- InBN2 (No. 156): PBEsol effective mass of electrons 0.18 m0
- Ta3Al3C5 (No. 194), under uniaxial strain of +1% in the [1-100] direction, other dimensions fixed: PBEsol avg. NN distance rNN 2.086 Å, shortest Al–neighbor distance in the first coordination shell 1.881 Å, maximum distance from Al to its first-shell neighbors 2.042 Å
- CaPbTe2 (No. 123), (001) plane strained biaxially by +2.4%: PBE reciprocal of the direction-averaged inverse hole effective mass 0.180 m0, strain energy 11.16 meV/atom, average in-plane normal stress (+ tensile, − compressive) 2.061 GPa
- GeV3C3Sn (No. 25): r2SCAN mean density of states in a window of roughly ±0.2 eV centred on EF 0.479 states/eV per atom
- Tl2SnPbI6 (No. 83): PET-OMAD-S (machine-learned potential) (remark: without LO-TO splitting) highest-frequency Γ mode without LO–TO splitting 109 cm-1
- MgZn5Se6 (P3m1): SevenNet-0 (machine-learned potential) incompressibility 55 GPa
- SiHfO4 (P4/nbm): PBE computed direct gap Eg,dir 3.962 eV
- Na2H2NI (No. 6): PBE average distance from the N site to its first coordination shell 1.034 Å
- Mo4RuCo (No. 166): PBEsol computed VBM–CBM gap 0.00 eV
- Sc4Se3Te3 (No. 6): PBEsol ΔHf -1.39 eV atom⁻¹
- TiVC2 (No. 166), (11-20) plane strained biaxially by -3%: PBE (remark: doubtful) strain energy 34.87 meV/atom
- CdTe (No. 225), at the lattice parameters of MnTe: PET-OMat-S (machine-learned potential) longitudinal sound velocity vl (polycrystalline) 4.274 km s⁻¹, vt (polycrystal) 1.898 km s⁻¹, Debye temperature ΘD from the average sound velocity 221.4 K; vs observed: unstrained CdTe (F-43m): Debye temperature 164 K (from elastic constants); unstrained CdTe (zincblende, F-43m): longitudinal speed of sound 3.35 km/s, transverse speed of sound 1.7 km/s (300 K)
- TaN (No. 194): AM05 mean density of states in a window of roughly ±0.2 eV centred on EF 0.250 states/eV per atom
- CdCu3SnSiO8 (R3m): MACE-MPA-0 (machine-learned potential) modulus of rigidity (Hill average) 29.67 GPa, Hill Young's modulus EH 82.19 GPa, C11 177.8 GPa, C12 120.0 GPa, C13 94.67 GPa, C33 130.1 GPa
- M-type LuTaO4 (C2/c), -1% biaxial strain in the (010) plane: CHGNet 0.3.0 (machine-learned potential) average volume per atom 11.9 Å3/atom; vs observed: unstrained LuTaO4 (P2/c): volume 11.92 Å³/atom (diffraction)
- thortveitite (Sc2Si2O7) (No. 12), (001) plane strained biaxially by +2%: PBE (remark: doubtful) reciprocal of the direction-averaged inverse hole effective mass 2.078 m0
- AuInSn3 (Cc), +0.5% biaxial strain in the (100) plane: revPBE (remark: doubtful) strain energy 0.307 meV/atom
- Se2S (C2), -3% biaxial strain in the (001) plane: r2SCAN+rVV10 computed VBM–CBM gap 1.25 eV
- SnSi2Ge3 (No. 9): GFN1-xTB (tight binding) incompressibility 75 GPa
- SnZrS3 (No. 160): r2SCAN average volume per atom 26.3 Å3/atom; vs observed: SnZrS3 (Pnma): volume 23.63 Å³/atom (295 K, diffraction)
- Cu3Au-type MnNi3: LDA total magnetic moment per atom 1.22 μB/atom; vs observed: saturation moment per atom 1.02 μB (atomically ordered)
- GeSi2 (C2/c), -1.2% biaxial strain in the (001) plane: Tersoff (force field) average volume per atom 20.5 Å3/atom
- GeSiO4 (P21/c), -2.4% biaxial strain in the (010) plane: PBE effective mass of electrons 0.37 m0
- Hf3Zr5Si8 (Pm): PET-MAD-S 1.6 (machine-learned potential) modulus of rigidity (Hill average) 89.58 GPa, Hill Young's modulus EH 219.2 GPa
- Ag2CuSn (No. 187), at 4 gigapascals: r2SCAN a 3.003 Å, lattice parameter c 17.77 Å, density ρ 9.525 g/cm3, avg. NN distance rNN 2.754 Å, shortest Ag–neighbor distance in the first coordination shell 2.650 Å, maximum distance from Ag to its first-shell neighbors 3.055 Å
- TiPtNi2Si4 (No. 6): PBEsol mean density of states in a window of roughly ±0.2 eV centred on EF 0.479 states/eV per atom
- Co2SiO4 (No. 121): LDA ΔHf -1.69 eV atom⁻¹; vs observed: Co2SiO4 (orthorhombic, Pnma): formation enthalpy -1411 kJ/mol, or -2.089 eV/atom
- Ag: r2SCAN mean density of states in a window of roughly ±0.2 eV centred on EF 0.258 states/eV per atom, Fermi-surface average of vF 14.71 10⁵ m/s, modulus of rigidity (Hill average) 29.98 GPa, Hill Young's modulus EH 82.08 GPa, C11 125.6 GPa, C12 93.87 GPa; vs observed: shear modulus 28 GPa (single crystal), Young's modulus 82.7 GPa (isotropic), C11 120 GPa (fcc, single crystal, 298 K), C12 93.4 GPa (A1, single crystal, 298 K, adiabatic)
- PbAl2HfO6 (Imm2), -2% biaxial strain in the (010) plane: PBE effective mass of electrons 1.12 m0
- Mo: PBE average volume per atom 15.8 Å3/atom; vs observed: volume 15.58 Å³/atom (diffraction)
- Co2NiSi6 (No. 164), at 16 gigapascals: r2SCAN volumetric strain -6.842 %
- AuInTe2 (R-3m): PBE (remark: without LO-TO splitting) highest-frequency Γ mode without LO–TO splitting 112 cm-1